Formula & Space group & System & Method & Remark & top zone-centre optical mode [cm⁻¹] & observed \\
\hline
AlB$_{3}$N$_{4}$ & P-4m2 & +1.5% uniaxial strain along [110] & GGA-PBEsol & without LO-TO splitting & 1152 & - \\
alpha-nitrogen (N) & - & at 3 GPa & HSE06+D3 & without LO-TO splitting & 2572 & N2 (Pa-3) at ambient pressure: highest zone-centre phonon = 2328 cm⁻¹ (Raman) \\
La$_{4}$Ga$_{2}$Al & R-3m & - & HSE & without LO-TO splitting & 200 & - \\
Zr$_{3}$C & R-3c & - & GGA-PBEsol & without LO-TO splitting & 549 & - \\
PbSi$_{4}$C$_{5}$ & Imm2 & - & GGA-PBEsol & without LO-TO splitting & 867 & - \\
TeSe$_{3}$O & P1 & +1% biaxial strain in the (010) plane & r²SCAN & without LO-TO splitting & 694 & - \\
CuAg$_{2}$C$_{3}$N$_{3}$S$_{3}$ & Cm & +3.6% biaxial strain in the (001) plane & r²SCAN & without LO-TO splitting & 2201 & - \\
YAu$_{2}$Ge$_{2}$ & I4/mmm & - & PET-OMat-S (machine-learned potential) & without LO-TO splitting & 272 & - \\